Computed values

Q: What does DFT (PBE) give for MgCdSn2O6 [R3, rhombohedral] (at 3 GPa)?
A: The volumetric strain is -2.212 %.

Task: estimate the DFT (PBE) result for Mg2Cd3O5 [I-4m2] (at 12 GPa).
Answer: unit-cell edge length a 3.324 Å, c lattice constant 24.55 Å, density 5.705 g/cm3 and average nearest-neighbor distance 2.027 Å

Q: What does DFT (r2SCAN) give for Ga2Al2SnO8 [C2/m, monoclinic] (+2% biaxial strain in the (100) plane)?
A: The cell volume per atom is 11.3 Å³/atom.

Q: What does PET-OMat-S (machine-learned potential) give for BaTeF6 [Fdd2, orthorhombic]?
A: The cell volume per atom is 17.3 Å³/atom.
Experiment gives it a volume of 16.11 Å³/atom (diffraction).

Task: estimate the DFT (PBE) result for an atomically thin sheet of SnS2 (+4% uniaxial strain along a shortest lattice vector, other dimensions held).
Answer: ionization energy 6.91 eV

Q: What does MACE-MPA-0 (machine-learned potential) give for BaO2 [Fm-3m]?
A: The energy relative to the I4/mmm phase is 632.6 meV/atom.

Q: What does DFT-LDA give for GaAl3O6 [R3, rhombohedral] (+0.75% biaxial strain in the (0001) plane)?
A: The unit-cell edge length a is 4.820 Å, the c lattice constant is 12.94 Å, the density is 4.720 g/cm3, the average nearest-neighbor distance is 1.863 Å, the minimum first-shell coordination distance d_min of Al is 1.857 Å and the distance from Al to its farthest first-shell neighbor is 1.971 Å.

Q: What does MS2 give for B2 PtAl [Pm-3m]?
A: The density of states within about 0.2 eV of the Fermi energy is 0.327 states/eV per atom and the mean Fermi speed is 10.16 10⁵ m/s.

Task: estimate the DFT-LDA result for AlSbSeTe2 [R3m].
Answer: formation enthalpy -0.34 eV per atom

Task: estimate the WC result for CdIn2Ge2 [I41/amd, tetragonal] (remark: doubtful: it relaxed to a cell whose proportions differ from the given one's by over 8%).
Answer: cell volume per atom 24.2 Å³/atom

Q: What does SevenNet-0 (machine-learned potential) give for W3Ni2 [P4/mmm, tetragonal]?
A: The lowest ω_opt(Γ) (< 0 if imaginary) is 35.09 cm^-1.

Task: estimate the DFT (PBE) result for BaSrGe2O6 [P4/mmm, tetragonal] (remark: without LO-TO splitting).
Answer: highest Γ-point phonon frequency 617 cm^-1

Task: estimate the DFT (PBE) result for K2Pb2PSb [P3m1, trigonal].
Answer: density 4.951 g/cm3, average nearest-neighbor distance 3.063 Å, unit-cell edge length a 4.436 Å, c lattice constant 12.70 Å and ⟨dNN⟩ (Pb site, 3-fold coordination) 2.910 Å

Task: estimate the LAK result for CdAlInTe4 [I-4, tetragonal] (remark: doubtful: it includes the strain energy of another functional's geometry).
Answer: formation enthalpy -0.54 eV per atom

Q: What does BLYP give for HfWO4 [Cmmm, orthorhombic] (-0.5% biaxial strain in the (001) plane)?
A: The cell volume per atom is 12.5 Å³/atom.

Q: What does DFT (PBE) give for Sn3N4 [I-43d]?
A: The effective mass of electrons is 0.12 m_e.

Q: What does GFN1-xTB (tight binding) give for SnSi4C5 [P3m1, trigonal]?
A: The elastic stiffness coefficient c13 is 81.97 GPa, the elastic stiffness coefficient c33 is 422.6 GPa, the elastic stiffness coefficient c44 is 92.20 GPa, the Poisson's ratio νH in the Hill approximation is 0.247, the calculated Vickers hardness (empirical relation) is 18.33 GPa and the vL (polycrystal) is 9.334 km s⁻¹.

Task: estimate the DFT (r2SCAN) result for TaReSi [Ima2, orthorhombic] (+1% biaxial strain in the (100) plane).
Answer: cell volume per atom 15.0 Å³/atom

Task: estimate the DFT (PBEsol) result for Na2SnO3 [Cmcm, orthorhombic].
Answer: cell volume per atom 14.8 Å³/atom

Q: What does DFT (r2SCAN) give for NbPCl [P-6m2, hexagonal]?
A: The density of states within about 0.4 eV of the Fermi energy is 0.606 states/eV per atom.

Task: estimate the DFT (PBE) result for PbCdTe2 [R-3m, rhombohedral].
Answer: cell volume per atom 31.7 Å³/atom

Q: What does DFT (r2SCAN) give for In3AlN4 [Pm, monoclinic] (-1.5% biaxial strain in the (100) plane)?
A: The unit-cell edge length a is 5.614 Å, the unit-cell edge length b is 3.368 Å, the c lattice constant is 5.882 Å, the density is 6.382 g/cm3, the average nearest-neighbor distance is 2.009 Å and the minimum first-shell coordination distance d_min of N is 1.883 Å.

Task: estimate the DFT (r2SCAN) result for Hf3ZrO8 [P-42m, tetragonal] (-3% uniaxial strain along [001]).
Answer: cell volume per atom 10.9 Å³/atom

Task: estimate the DFT (PBEsol) result for Ag2Nb2O3Se3 [R3] (at 16 GPa) (remark: doubtful).
Answer: density of states within about 0.2 eV of the Fermi energy 0.281 states/eV per atom

Task: estimate the optB88-vdW result for TaPd [P4/nmm, tetragonal] (remark: doubtful: it includes the strain energy of another functional's geometry).
Answer: formation enthalpy -0.36 eV per atom

Q: What does CHGNet 0.3.0 (machine-learned potential) give for an atomically thin sheet of Mo2SeS3 (+1.6% biaxial strain in its plane)?
A: The lowest ω_opt(Γ) (< 0 if imaginary) is 119.7 cm^-1.

Task: estimate the DFT (PBEsol) result for ferruccite (NaBF4) [Cmcm, orthorhombic] (remark: without LO-TO splitting).
Answer: highest Γ-point phonon frequency 1085 cm^-1

Task: estimate the DFT (PBEsol) result for face-centered cubic Ni.
Answer: cell volume per atom 10.4 Å³/atom
In the lab, it shows a volume of 10.94 Å³/atom (293 K, diffraction).

Q: What does DFT (PBEsol) give for an atomically thin sheet of GeBi2Te4 (remark: doubtful)?
A: The ionization energy is 5.20 eV.

Q: What does SevenNet-l3i5 (machine-learned potential) give for MgZn2S3 [Cc, monoclinic] (+3.6% shear strain between [001] and [010])?
A: The E_strain is 2.486 meV/atom and the shearing stress (τ) is 1.045 GPa.

Q: What does DFT (PBEsol) give for CoNiCu [Cm, monoclinic] (-3% uniaxial strain along [010], other dimensions held)?
A: The magnetization M is 0.70 μB per atom.

Q: What does PET-OMat-S+D3(BJ) (machine-learned potential) give for SnSSe [P-3m1] (-0.8% biaxial strain in the (0001) plane)?
A: The E_strain is 1.202 meV/atom and the mean in-plane normal stress in the tension-positive convention is -1.050 GPa.